{"formula": "CoPtNi₂", "sg": "P4/mmm, No. 123", "xc": "DFT (PBEsol)", "density of electronic states g(E) within roughly 0.2 eV on either side of the Fermi level [states/eV per atom]": 1.418, "degree of spin polarisation around E_F [%]": -69.75, "VRH shear modulus G [GPa]": 111.5, "polycrystalline Young's modulus (Hill) [GPa]": 289.2, "elastic stiffness coefficient c11 [GPa]": 337.1, "elastic stiffness coefficient c12 [GPa]": 181.5}
{"formula": "Sb₂Te₃", "sg": "P2₁/m, No. 11", "expt.": "Sb2Te3 (alpha, rhombohedral, R-3m): bulk modulus 36.1 GPa (powder, equation of state from earlier experiments)", "xc": "MACE-MPA-0+D3(BJ) (machine-learned potential)", "remark": "doubtful: it relaxed to a cell whose proportions differ from the given one's by over 8%", "compression modulus [GPa]": 23}